{"formula": "hexagonal FeInO₃", "sg": "P6₃/mmc", "case": "at 3 GPa", "xc": "hybrid DFT (HSE06)", "remark": "not the ground state; without LO-TO splitting", "ω_max(Γ) [cm⁻¹]": 677}
{"formula": "chalcopyrite As₂BeSn", "sg": "I4̄2d", "xc": "PET-OMAD-S (machine-learned potential)", "bulk modulus [GPa]": 63}
{"formula": "hexagonal Ge₂Nb₃SiW₃", "sg": "P6̄2m", "xc": "hybrid DFT (HSE06)", "D(E) averaged from about 0.2 eV below to about 0.2 eV above EF [states/eV per atom]": 0.243, "Voigt–Reuss–Hill shear modulus [GPa]": 124.1, "polycrystalline Young's modulus (Hill) [GPa]": 318.3, "elastic stiffness constant C11 [GPa]": 412.1, "elastic stiffness constant C12 [GPa]": 174.6, "elastic stiffness constant C13 [GPa]": 170.9}
{"formula": "rhombohedral F₄HLi₅", "sg": "R3̄m", "case": "biaxially strained by +3% in the (0001) plane", "xc": "DFT (r2SCAN)", "remark": "without LO-TO splitting", "ω_max(Γ) [cm⁻¹]": 1085}
{"formula": "tetragonal AgTiZr", "sg": "I4mm", "xc": "hybrid DFT (HSE06)", "remark": "doubtful: it includes the strain energy of another functional's geometry", "formation energy [eV per atom]": -0.05}
{"formula": "monoclinic BrTeTl₃", "sg": "C2/m", "case": "biaxially strained by -3% in the (100) plane", "xc": "DFT (r2SCAN)", "average volume per atom [Å3/atom]": 36.3}
{"formula": "monoclinic P₂W", "case": "sheared by +1.8% between the [100] and [010] axes", "xc": "EV93", "D(E) averaged from about 0.2 eV below to about 0.2 eV above EF [states/eV per atom]": 0.294}
{"formula": "rhombohedral AuCNb₂", "sg": "R3̄m", "case": "biaxially strained by +0.5% in the (101̄0) plane", "xc": "DFT (r2SCAN)", "remark": "without LO-TO splitting", "ω_max(Γ) [cm⁻¹]": 640}
{"formula": "monoclinic InPdPt", "sg": "C2/m", "xc": "r²SCAN+SOC", "D(E) averaged from about 0.2 eV below to about 0.2 eV above EF [states/eV per atom]": 0.324}
{"formula": "tetragonal Ag₅AuIn₂", "sg": "I4/mmm", "xc": "DFT-PBEsol", "lowest optical phonon frequency at Γ (imaginary shown as negative) [cm⁻¹]": 57.75, "phonon contribution to the basal-plane electrical resistivity at 300 K [μΩ·cm]": 6.238, "ρph(300 K) along c [μΩ·cm]": 6.144, "e-ph coupling constant": 0.338, "electron mean free path at 300 K [nm]": 15.90}
{"formula": "monoclinic Al₂SSe₂", "sg": "C2/m", "xc": "r²SCAN+D3(BJ)", "ρ [g cm⁻³]": 3.599, "average nearest-neighbour interatomic distance [angstrom]": 2.352, "lattice parameter a [angstrom]": 19.61, "b [angstrom]": 3.659, "length of lattice vector c [angstrom]": 6.276, "conventional unit-cell parameter β [deg]": 90.52}
{"formula": "orthorhombic AgBiNa₂", "sg": "Cmcm", "xc": "SevenNet-0 (machine-learned potential)", "formation energy [eV per atom]": -0.30}
{"formula": "orthorhombic AlMo₅", "sg": "Cmmm", "xc": "EAM (force field)", "average volume per atom [Å3/atom]": 15.9}
{"formula": "tetragonal CsNaTe", "sg": "P4/nmm", "xc": "DFT (r2SCAN)", "max. Γ phonon freq. (computed cell) [cm⁻¹]": 179.2}
{"formula": "hexagonal NiO₂", "sg": "P6₃mc", "case": "biaxially strained by +1.5% in the (0001) plane", "xc": "HSE06+D3", "lattice parameter a [angstrom]": 2.802, "ρ [g cm⁻³]": 4.908, "average nearest-neighbour interatomic distance [angstrom]": 1.858, "shortest Ni–X distance (X in the first shell) [angstrom]": 1.858, "longest Ni–neighbour distance in the first coordination sphere [angstrom]": 1.858, "strain along the (0001) plane normal [%]": -1.197}
{"formula": "AgGaP2Se5S", "sg": "P1", "xc": "r²SCAN+D3(BJ)", "ρ [g cm⁻³]": 4.788, "average nearest-neighbour interatomic distance [angstrom]": 2.256, "lattice parameter a [angstrom]": 6.284, "b [angstrom]": 6.302, "length of lattice vector c [angstrom]": 7.011, "average S nearest-neighbor distance [angstrom]": 2.031}
{"formula": "orthorhombic F₄LiRh", "sg": "Cmmm", "case": "[010] axis strained uniaxially by +2.4%", "xc": "SG4", "lowest optical phonon frequency at Γ (imaginary shown as negative) [cm⁻¹]": 56.98}
{"formula": "Cr3Si-type Nb₃Pt", "xc": "LAK", "D(E) averaged from about 0.4 eV below to about 0.4 eV above EF [states/eV per atom]": 1.072}
{"formula": "ZnPd2Cu", "sg": "Fm-3m", "xc": "PBEsol+SOC", "D(E) averaged from about 0.2 eV below to about 0.2 eV above EF [states/eV per atom]": 0.177}
{"formula": "rhombohedral Ga₇N₃P₃Sb", "sg": "R3m", "xc": "DFT-PBEsol", "D(E) averaged from about 0.4 eV below to about 0.4 eV above EF [states/eV per atom]": 0.141}
{"formula": "monoclinic As₂Hg₃In₃PSe₃", "sg": "Cm", "xc": "PET-OMat-S (machine-learned potential)", "bulk modulus [GPa]": 45}
{"formula": "tetragonal BO₄V", "sg": "I4₁/amd", "xc": "DFT-PBEsol", "elastic stiffness constant C13 [GPa]": 171.0, "elastic stiffness constant C33 [GPa]": 662.1, "elastic stiffness constant C44 [GPa]": 183.3, "νH": 0.236, "isotropic aggregate VP [km/s]": 10.73, "isotropic aggregate VS [km/s]": 6.306}
{"formula": "MgPb2Se3", "sg": "P-3m1", "xc": "DFT (LDA)", "remark": "doubtful: the gap is so narrow that the bands may be inverted", "directional harmonic mean hole mass ⟨1/mh*⟩⁻¹ [m_0]": 0.151}
{"formula": "TaMoSiC3", "sg": "P3m1", "xc": "optB88-vdW", "lowest optical phonon frequency at Γ (imaginary shown as negative) [cm⁻¹]": 79.68}
{"formula": "rhombohedral Ge₃Si₇", "sg": "R3m", "case": "biaxially strained by -0.75% in the (0001) plane", "xc": "AM05", "strain energy [meV/atom]": 1.536, "mean in-plane stress (negative in compression) [GPa]": -1.565}
{"formula": "Ga5P3Sb2", "sg": "R3m", "case": "+1.6% uniaxial strain along [11-20]", "xc": "DFT (LDA)", "average volume per atom [Å3/atom]": 23.0}
{"formula": "trigonal Cd₃HgMg₂Te₆", "sg": "P3m1", "xc": "DFT-PBEsol", "Debye characteristic temperature from elastic data [K]": 159.9}
{"formula": "hexagonal Ag₅Ba", "sg": "P6/mmm", "xc": "DFT-PBEsol", "average volume per atom [Å3/atom]": 21.7, "expt.": "volume 22.42 Å³/atom (diffraction)"}
{"formula": "rhombohedral Ag₂CuSr", "sg": "R3m", "xc": "DFT (r2SCAN)", "ρ [g cm⁻³]": 6.513, "average nearest-neighbour interatomic distance [angstrom]": 2.771, "lattice parameter a [angstrom]": 4.524, "length of lattice vector c [angstrom]": 15.83, "average Cu-site bond length (10 nearest neighbors) [angstrom]": 2.953}
{"formula": "triclinic ClISe", "sg": "P1", "xc": "GW (G0W0@HSE06)", "theoretical minimum direct energy gap [eV]": 2.741}
{"formula": "TiPtRhZn", "sg": "I-4m2", "case": "on the lattice of TiPtNiZn", "xc": "HISS+SOC", "theoretical bandgap [eV]": 0.00}
{"formula": "NiAs-type BaO", "case": "-3% equibiaxial strain in (112̄0), other strain components zero", "xc": "DFT-PBEsol", "strain energy [meV/atom]": 21.50, "mean in-plane stress (negative in compression) [GPa]": -6.135}